Simulation summary

* HfSn3S7Se [P3m1]: PBE+D3(BJ) volume 22.7 Å³/atom
* L12 Pd3Sn: MACE-MPA-0+D3(BJ) (machine-learned potential) volume 16.0 Å³/atom; vs experimental value: volume = 15.61 Å³/atom (diffraction)
* HfSn2GeO8 [Pmmm], -1.6% biaxial strain in the (100) plane: r²SCAN volume 11.3 Å³/atom
* SiC3 [R3m], -0.75% biaxial strain in the (0001) plane: MEAM (force field) volume 7.1 Å³/atom
* cassiterite (SnO2), +2% biaxial strain in the (001) plane: PBE volume 13.0 Å³/atom; vs experimental value: unstrained SnO2 (P42/mnm): volume = 11.97 Å³/atom (diffraction)
* In4TeSeS2 [P3m1], +2% biaxial strain in the (0001) plane: PBE+D3(BJ) volume 29.9 Å³/atom
* WMo3S8 [Pmm2]: r²SCAN+D3(BJ) volume 17.9 Å³/atom
* GaAlNP [R3m], at 8 GPa: PET-MAD-S 1.6 (machine-learned potential) volume 14.5 Å³/atom
* Ca2SSe [P-6m2]: r²SCAN volume 30.1 Å³/atom
* HfZr3O8 [I-42m], -0.8% biaxial strain in the (110) plane: PET-OMAD-S (machine-learned potential) volume 10.9 Å³/atom
* TiGeSi [F222]: PBEsol volume 14.7 Å³/atom
* Fe5Mn3 [Im-3m]: MACE-MPA-0 (machine-learned potential) volume 11.2 Å³/atom
* Ba2FeNbO6 [P4/mmm], -1.5% biaxial strain in the (001) plane: LDA+U (remark: not the ground state; doubtful) volume 12.9 Å³/atom
* Ga3AlSb3As [Amm2], +2.4% biaxial strain in the (001) plane: CHGNet 0.3.0 (machine-learned potential) volume 28.3 Å³/atom
* CrRe [Pm-3m], at 16 GPa: PBE volume 12.7 Å³/atom
* MgCd2ZnS4 [P3m1], +2% uniaxial strain along [1-100]: PBEsol volume 22.9 Å³/atom
* MgZn3O4 [P-43m], -1.5% uniaxial strain along [001]: PET-MAD-S 1.6+D3(BJ) (machine-learned potential) volume 11.7 Å³/atom
* Ga5InN6 [P2/m]: PET-MAD-S 1.6 (machine-learned potential) volume 9.9 Å³/atom
* Mo5RuAl2 [P-4m2]: SevenNet-0 (machine-learned potential) volume 15.3 Å³/atom
* In3Sb [Pmm2], -2.4% biaxial strain in the (100) plane: PBE volume 27.3 Å³/atom
* CuAlO2 [R3m]: LDA volume 10.6 Å³/atom; vs experimental value: CuAlO2 (R-3m): volume = 10.04 Å³/atom (diffraction)
* Ga2S3 [P6_1], at 2 GPa: PET-OMat-S (machine-learned potential) volume 21.3 Å³/atom; vs experimental value: Ga2S3 (Cc) at ambient pressure: volume = 21.34 Å³/atom (294 K, diffraction)
* LaLuSc2O6 [I-42m]: r²SCAN volume 12.6 Å³/atom
* VTi3Si2Ge2 [Pm]: PBE volume 15.3 Å³/atom